Calculated properties

## Ta4GaTe4Se4 (space group F-43m)
DFT-r2SCAN results
unit-cell parameter a: 10.96 Å
density: 8.162 g/cm³
average nearest-neighbor distance: 2.560 Å
experiment: a = 10.842 Å (295 K, diffraction)

## Ta3AlC2 MAX phase, under uniaxial strain of -2.25% in the [0001] direction
DFT-r2SCAN results
average volume per atom: 13.1 Å³ per atom
experiment: unstrained Ta3AlC2 (P63/mmc): volume = 13.32 Å³/atom (293 K, diffraction)

## SnSiO4 (space group P21)
PW91 results
theoretical band gap: 3.18 eV

## Pb2HfSnO6 (space group P4mm, no. 99)
MACE-MPA-0 (machine-learned potential) results
average volume per atom: 14.4 Å³ per atom

## ordered GaP0.75As0.25 (space group P-4m2, no. 115), (001) plane strained biaxially by -1.6%
SevenNet-l3i5 (machine-learned potential) results
lowest optical phonon frequency at Γ (imaginary shown as negative): 73.91 cm-1

## ZnCdBi4O12 (space group Pm, no. 6), (100) plane strained biaxially by -0.8%
DFT-PBE results
E_strained − E_unstrained: 1.022 meV/atom
half-trace of the in-plane stress tensor (compression negative): -1.263 GPa

## ZrCu2Cd (space group Fm-3m, no. 225)
MACE-MPA-0 (machine-learned potential) results
heat of formation: -0.15 eV per atom

## BiYAl2O6 (space group I-42m, no. 121), pressure: 4 GPa
LAK results
m_e*: 0.32 m_e